TiAgAu intermetallic in Pnma by r²SCAN -> atomic volume 16.9 Å³/atom
ZnBe2S3 (zinc beryllium sulfide) in Cmc2_1, substitutional phosphorus impurity at the sulfur site (PS) by the study of a defect (r2SCAN, against HSE06's band edges, with one trapped carrier's self-interaction removed) -> defect formation energy for a midgap Fermi level, minimized over the allowed atomic chemical potentials 0.51 eV
YSnF7 (yttrium tin fluoride) in P2_1 by r2SCAN+rVV10 (remark: or more) -> highest hole effective mass in any crystal direction 50 mₑ
FeIn2GaO6 (iron indium gallium oxide) in R3 by r2SCANh -> formation energy from the elements -1.86 eV atom⁻¹
WCrGe (tungsten chromium germanide) in I4/mmm, (001) face by r²SCAN -> WF 4.69 eV
dialuminum trisulfide (Al2S3) in P31c, (0001) face by r2SCAN+rVV10 (remark: may be polar) -> surface energy 0.25 J m⁻²
KBa5SiAsO2 in Pmc21 by r2SCAN+rVV10 -> total magnetic moment per atom 0.00 μB per atom
neodymium hexaboride (NdB6) in Pm-3m by GGA-PBEsol -> atomic volume 9.9 Å³/atom [measured: volume 10.05 Å³/atom (diffraction)]
ditantalum pentoxide (Ta2O5) in I4/mmm by an optimally tuned hybrid (PBE-based, with a spin-orbit correction) -> calculated lowest direct band gap minus fundamental band gap from the optimally tuned hybrid 0.48 eV
Rb4V2O7 (rubidium vanadium oxide) in P-3m1 by r²SCAN -> mass per unit volume 3.63 g/cm³, energy relative to competing phases 72 meV per atom, cohesive energy 4.87 eV atom⁻¹
CsCuTeS3 in P213 by r2SCAN+rVV10 -> mass per unit volume 3.81 g/cm³, energy relative to competing phases 53 meV per atom, cohesive energy 3.28 eV atom⁻¹
KN5OSi3Sr2 in P2_1/c by r²SCAN -> atomic volume 14.1 Å³/atom
InOTe2Ti2 in P4/mmm by r²SCAN -> mass per unit volume 5.73 g/cm³, energy relative to competing phases 66 meV per atom, cohesive energy 4.52 eV atom⁻¹, electronic density of states at the Fermi level N(EF) 0.24 per eV per atom
CaMnSi (calcium manganese silicide) in P4/nmm, (001) face by r²SCAN (remark: on (001), N next to Ca, H to Si) -> NH3 dissociated-state energy with the fragments next to each other (r2SCAN meta-GGA) -0.80 eV
Ca2HfZrO6 (calcium hafnium zirconium oxide) in P2_1/c by r²SCAN (remark: without LO-TO splitting) -> highest-frequency Γ mode without LO–TO splitting 782 cm-1
AgHg2InS4 (silver mercury indium sulfide) in I-42m, (101) face by r²SCAN -> surface energy 0.29 J m⁻²